Computed values

[r2SCAN+rVV10] cubic perovskite SrSiO3: bulk modulus B = 234 GPa; vs measured: bulk modulus 211 GPa (diamond-anvil cell P-V data)
[DFT (r2SCAN)] B33 NiZr in Cmcm: density = 7.53 g/cm³, energy relative to competing phases = -69 meV per atom, cohesive energy per atom = 5.61 eV per atom, D(EF) = 0.49 per eV per atom; vs measured: cohesive energy 5.88 eV per atom (B33 (CrB type))
[DFT (r2SCAN)] ZrSc4O in R-3m: magnetic moment = 0.00 μB/atom
[DFT (r2SCAN)] Li5SbO5 in C2/c: density = 3.43 g/cm³, cohesive energy per atom = 4.21 eV per atom
[rev-vdW-DF2] LaAsSe4 in P-1: atomic volume = 28.4 A^3/atom
[r2SCAN, of the electrons alone, at long wavelengths] double perovskite NbScSr2O6 in P21/c: index of refraction = 2.124, refractive index anisotropy (Δn) = 0.008
[DFT (r2SCAN)] trigonal V6C5: density = 5.69 g/cm³, energy relative to competing phases = -25 meV per atom, cohesive energy per atom = 6.67 eV per atom, D(EF) = 0.51 per eV per atom
[r2SCAN0] Ba24Sr7SnO32 in R3m: calculated bandgap energy = 3.70 eV
[DFT (r2SCAN)] AlCoFe3 in Cm: modulus of rigidity (G) = 85 GPa, Young's modulus E = 216 GPa
[DFT (r2SCAN)] TiZn2ON2 in P63mc: magnetic moment = 0.00 μB/atom
[r2SCAN+D4] Si2S in Cmcm: barrier height for layer gliding = 4.06 meV Å⁻², interlayer sliding barrier (at the harder gap if there are two) = 4.06 meV Å⁻²
[DFT (r2SCAN)] orthorhombic PtGe: elongation of the equilibrium morphology = 1.03, particle flatness (Wulff model) = 1.16, relative area of the most exposed facet family in the Wulff construction = 35 %, mean surface energy of the equilibrium morphology = 1.053 J m-2, ΔEf (5 nm particle) = -0.332 eV per atom, Wadell sphericity of the Wulff polyhedron = 0.93
[DFT (r2SCAN)] (301)-oriented TlMg8 surface in I4/mmm (remark: on (301), next to Mg): dissociative adsorption barrier of gas-phase H2 (r2SCAN) = 0.812 eV, dissociative chemisorption energy of H2 with fragments on neighbouring sites at the r²SCAN level = -0.25 eV, ETS for H2 dissociation in r2SCAN = 0.81 eV
[hybrid DFT (HSE06)] Ga2ZnGeN4 in P1: atomic volume = 11.4 A^3/atom
[r2SCANh] Al3Ga28LuO48 in P1: density = 5.92 g/cm³, energy relative to competing phases = 16 meV per atom
[hybrid DFT (HSE06)] BaAu2F8 in I-4: calculated Eg (direct) = 4.79 eV
[DFT (r2SCAN)] Rh7Ce3Sb4 in C2/m: specific surface energy of the easiest face in its most favourable termination = 0.80 J m-2
[DFT (r2SCAN)] (001)-oriented CuZr2Sb3 surface in P-4m2: r²SCAN ΔE_ads(F) = -0.817 eV
[r2SCAN+rVV10, averaged at 300 K] AlSmSrO4 in I4mm: avg. mh* = 1.35 m_0
[RPBE] ZrCu8Cd3 in R3m, (0001) surface: RPBE adsorption energy of H = -0.435 eV, RPBE Ead(CO) = -0.74 eV, DFT-RPBE adsorption energy of atomic hydrogen minus that of CO = 0.31 eV
[r2SCAN+rVV10] HfGe2O6 in P42/mnm: mean surface energy of the equilibrium morphology = 0.98 J m-2, relative area of the most exposed facet family in the Wulff construction = 89 %, particle flatness (Wulff model) = 1, elongation of the equilibrium morphology = 1.2, Wadell sphericity of the Wulff polyhedron = 0.878, ΔEf (5 nm particle) = -2.374 eV per atom
[DFT (r2SCAN)] Ru3Ta in P-6m2, Be in an interstitial position: change in cell volume induced by one extra beryllium atom = 14.1 Å3, M_tot(host cell + one Be atom) − M_tot(host cell) = 0.00 μ_B
[PBE0] Sr24Ca7PdO32 in R3m: density = 4.77 g/cm³, energy relative to competing phases = 62 meV per atom
[DD-RSH-CAM with spin-orbit coupling] Tl3BO3 in P63/m: calculated lowest direct band-to-band transition energy minus band gap in DD-RSH-CAM = 0.17 eV